{"formula": "MoGeHf", "sg": "I4mm", "xc": "MACE-MPA-0 (machine-learned potential)", "remark": "without LO-TO splitting", "highest zone-center phonon frequency [cm⁻¹]": 200}
{"formula": "MnNi3", "sg": "Pm-3m, cubic", "case": "-0.8% isotropic strain within the (110) plane", "xc": "LDA", "density [g/cm³]": 9.384, "mean distance to the nearest neighbour [Å]": 2.424, "shortest distance from Ni to its first shell of neighbours [Å]": 2.424, "longest distance from Ni to its first shell of neighbours [Å]": 2.459, "strain normal to the (110) plane [%]": 0.612}
{"formula": "MgZnO2", "sg": "P3m1", "case": "+3% uniaxial strain along [0001], other dimensions held", "xc": "vdW-DF-C09", "theoretical smallest direct gap [eV]": 1.738, "experiment": "MgZnO2 (alloy, P63mc): band gap 4.5 eV (film)"}
{"formula": "TiGe2O6", "sg": "C2, monoclinic", "case": "+1.5% isotropic strain within the (001) plane", "xc": "PBE0", "theoretical smallest direct gap [eV]": 6.831}
{"formula": "Ti8C5", "sg": "R-3m, rhombohedral", "xc": "PET-MAD-S 1.6 (machine-learned potential)", "volume [Å³ per atom]": 12}
{"formula": "VGe3", "sg": "Pm-3n, cubic", "case": "+2.4% strain along the [111] axis, no transverse cell relaxation", "xc": "SCAN", "net magnetic moment [μB per atom]": 0.5}
{"formula": "ordered Si0.5Ge0.5", "sg": "P63/mmc, hexagonal", "xc": "GFN1-xTB (tight binding)", "longitudinal speed of sound in a polycrystal [km/s]": 5.805, "transverse speed of sound in a polycrystal [km/s]": 2.796, "elastic Debye temperature [K]": 353.3}
{"formula": "H4SnN2F2", "sg": "C2/m, monoclinic", "case": "strained +2.25% in shear between [001] and [010]", "xc": "MACE-MPA-0+D3(BJ) (machine-learned potential)", "energy relative to the unstrained cell [meV/atom]": -0.053, "shear stress [GPa]": -0.062}
{"formula": "ThFe2", "sg": "Fd-3m", "case": "on the lattice of ThOs2", "xc": "GGA-PBEsol", "elastic constant C44 [GPa]": 25.30, "largest spin moment on one atom [μB]": 2.083, "Poisson's ratio (Hill average)": 0.333, "longitudinal speed of sound in a polycrystal [km/s]": 3.045, "transverse speed of sound in a polycrystal [km/s]": 1.522, "elastic Debye temperature [K]": 192.0}
{"formula": "TaCuAl10", "sg": "R-3", "case": "-1% uniaxial strain along [0001]", "xc": "EAM (force field)", "remark": "doubtful: it relaxed to a cell whose proportions differ from the given one's by over 8%", "energy relative to the unstrained cell [meV/atom]": 0.483, "uniaxial stress, positive in tension [GPa]": -0.944}
{"formula": "Be3Zn3S4Se2", "sg": "Cm, monoclinic", "case": "-0.5% axial strain in the [001] direction", "xc": "PET-OMAD-S (machine-learned potential)", "volume [Å³ per atom]": 18}
{"formula": "SrCaRu2O6", "sg": "I-42m, tetragonal", "case": "-1.2% isotropic strain within the (001) plane", "xc": "MACE-MPA-0 (machine-learned potential)", "volume [Å³ per atom]": 12}
{"formula": "GeSiO4", "sg": "Cmmm", "case": "+2% uniaxial strain along [100], other dimensions held", "xc": "revPBE+D3(BJ)", "energy relative to the unstrained cell [meV/atom]": 5.679, "uniaxial stress, positive in tension [GPa]": 10.16}
{"formula": "BaNCSCl", "sg": "P21/m", "case": "+3% uniaxial strain along [010], other dimensions held", "xc": "GGA-PBEsol", "theoretical band gap [eV]": 3.8}
{"formula": "BaSrHf2O6", "sg": "P4/mmm, tetragonal", "case": "P4/mmm atomic arrangement with 67% mixed pairs", "xc": "GGA-PBEsol", "remark": "doubtful: it includes the strain energy of another functional's geometry", "energy relative to the Fm-3m order [meV/atom]": -1.630}
{"formula": "In2GaAlS6", "sg": "P-6m2, hexagonal", "case": "external pressure of 3 GPa", "xc": "GLLB-SC", "theoretical smallest direct gap [eV]": 1.534}
{"formula": "WVO4", "sg": "Cmmm", "case": "-3% uniaxial strain along [100]", "xc": "GGA-PBEsol", "net magnetic moment [μB per atom]": 0.0}
{"formula": "La3Co2", "sg": "R-3", "xc": "r²SCAN", "formation energy [eV per atom]": 0.1}
{"formula": "Rb4TiPtBr12", "sg": "P-3m1, trigonal", "case": "-1.6% isotropic strain within the (0001) plane", "xc": "CHGNet 0.3.0+D3(BJ) (machine-learned potential)", "volume [Å³ per atom]": 30}
{"formula": "SnGe2O6", "sg": "C2, monoclinic", "case": "-1% isotropic strain within the (010) plane", "xc": "GGA-PBEsol", "lattice constant a [Å]": 9.005, "lattice constant b [Å]": 4.966, "lattice constant c [Å]": 5.821, "density [g/cm³]": 4.592, "longest distance from O to its first shell of neighbours [Å]": 1.950, "strain normal to the (010) plane [%]": 0.600}
{"formula": "Si6C5Ge", "sg": "P3m1, trigonal", "xc": "r²SCAN+rVV10", "volume [Å³ per atom]": 12}
{"formula": "TiVC", "sg": "P3m1, trigonal", "xc": "optB88-vdW", "density of states within about 0.2 eV of the Fermi level [states/eV per atom]": 1.087, "mean Fermi velocity [10⁵ m/s]": 2.192}
{"formula": "MnFe4Co3", "sg": "Cmm2", "case": "-1.5% biaxial strain in the (001) plane", "xc": "MACE-MPA-0 (machine-learned potential)", "volume [Å³ per atom]": 11}
{"formula": "CoNiB2", "sg": "Amm2", "case": "-3% biaxial strain in the (001) plane", "xc": "GGA-PBEsol", "remark": "doubtful", "mean in-plane stress, positive in tension [GPa]": -15.64}